Q: What does PBEsol give for PtFe<sub>2</sub> (space group P-3m1)?
A: The E<sub>f</sub> is 0.0 eV atom⁻¹.

In experiments on HfSiO4 (I41/amd), the formation enthalpy is -2050 kJ/mol (powder, 298 K, drop solution calorimetry).
Q: What does PBEsol give for HfSiO<sub>4</sub> (space group I-4m2) (remark: doubtful)?
A: The E<sub>f</sub> is -2.9 eV atom⁻¹.

Task: estimate the r²SCAN+D3(BJ) result for Bi<sub>2</sub>PbBa<sub>2</sub> (space group Cmc2<sub>1</sub>) (remark: doubtful: it includes the strain energy of another functional's geometry).
Answer: E<sub>f</sub> -0.9 eV atom⁻¹

Task: estimate the PBE result for Ga<sub>2</sub>CO (space group P3m1).
Answer: E<sub>f</sub> -0.5 eV atom⁻¹

Q: What does PBEsol give for ZrMo<sub>3</sub>S<sub>8</sub> (space group P-6m2) (remark: doubtful: it includes the strain energy of another functional's geometry)?
A: The E<sub>f</sub> is -1.0 eV atom⁻¹.

Task: estimate the MACE-MPA-0 (machine-learned potential) result for ZrHf<sub>3</sub>O<sub>8</sub> (space group Amm2).
Answer: E<sub>f</sub> -3.6 eV atom⁻¹

Task: estimate the r2SCAN result for MoW<sub>3</sub>O<sub>12</sub> (space group I4mm).
Answer: E<sub>f</sub> -2.2 eV atom⁻¹

Task: estimate the LDA result for As<sub>3</sub>SbSe<sub>3</sub>Te<sub>3</sub> (space group Pm).
Answer: E<sub>f</sub> -0.1 eV atom⁻¹

Q: What does PBE+U give for VCo6PO12 (space group P1)?
A: The E<sub>f</sub> is -1.7 eV atom⁻¹.

Measurements on MgO (Fm-3m) find a formation enthalpy of -602 kJ/mol (298 K).
Task: estimate the vdW-DF-C09 result for MgO.
Answer: E<sub>f</sub> -3.1 eV atom⁻¹

Task: estimate the PBE result for W<sub>3</sub>TaN<sub>4</sub> (space group Amm2).
Answer: E<sub>f</sub> -0.3 eV atom⁻¹

Q: What does PBE+D3 give for Cu<sub>2</sub>InNaO<sub>4</sub> (space group Amm2)?
A: The E<sub>f</sub> is -0.9 eV atom⁻¹.

Q: What does PET-OMAD-S (machine-learned potential) give for Zr<sub>5</sub>HfN<sub>6</sub> (space group C2/m)?
A: The E<sub>f</sub> is -2.0 eV atom⁻¹.

Q: What does MACE-MPA-0 (machine-learned potential) give for FeCo<sub>3</sub> (space group P4/mmm) (remark: not the ground state)?
A: The E<sub>f</sub> is 0.0 eV atom⁻¹.

Task: estimate the MACE-MPA-0 (machine-learned potential) result for MoTaSe<sub>2</sub>Te<sub>2</sub> (space group P3m1) (remark: doubtful: it includes the strain energy of another functional's geometry).
Answer: E<sub>f</sub> -0.5 eV atom⁻¹

Experiment gives LiCoO2 (R-3m) a formation enthalpy of -678.1 kJ/mol (powder, 298 K, high-temperature oxide melt drop solution calorimetry).
Task: estimate the r2SCAN result for LiCoO2 (space group P4/mmm, #123) (remark: doubtful: it includes the strain energy of another functional's geometry).
Answer: E<sub>f</sub> -1.6 eV atom⁻¹

Q: What does r2SCAN give for MoSnSe<sub>4</sub> (space group P2/m) (remark: doubtful: it includes the strain energy of another functional's geometry)?
A: The E<sub>f</sub> is -0.4 eV atom⁻¹.

Task: estimate the MACE-MPA-0 (machine-learned potential) result for CaCu2SnSe4 (space group I-4).
Answer: E<sub>f</sub> -0.6 eV atom⁻¹

Q: What does PBE give for MnCo2GaC (space group P4/mmm)?
A: The E<sub>f</sub> is -0.1 eV atom⁻¹.

Q: What does SCAN give for Al<sub>8</sub>Ir<sub>3</sub>Ti (space group Cmmm) (remark: doubtful: it includes the strain energy of another functional's geometry)?
A: The E<sub>f</sub> is -0.6 eV atom⁻¹.

Q: What does LDA give for MnTiPb<sub>2</sub>O<sub>6</sub> (space group P4/mmm)?
A: The E<sub>f</sub> is -2.2 eV atom⁻¹.

Task: estimate the MACE-MPA-0 (machine-learned potential) result for AlBN<sub>2</sub> (space group C2/m) (remark: doubtful: it includes the strain energy of another functional's geometry).
Answer: E<sub>f</sub> -0.9 eV atom⁻¹

Task: estimate the PBEsol result for Al<sub>11</sub>Ta<sub>2</sub>Ti<sub>3</sub> (space group P4mm).
Answer: E<sub>f</sub> -0.4 eV atom⁻¹

Q: What does SevenNet-l3i5 (machine-learned potential) give for NaH<sub>2</sub>Sb<sub>3</sub>O<sub>9</sub> (space group P-1)?
A: The E<sub>f</sub> is -1.2 eV atom⁻¹.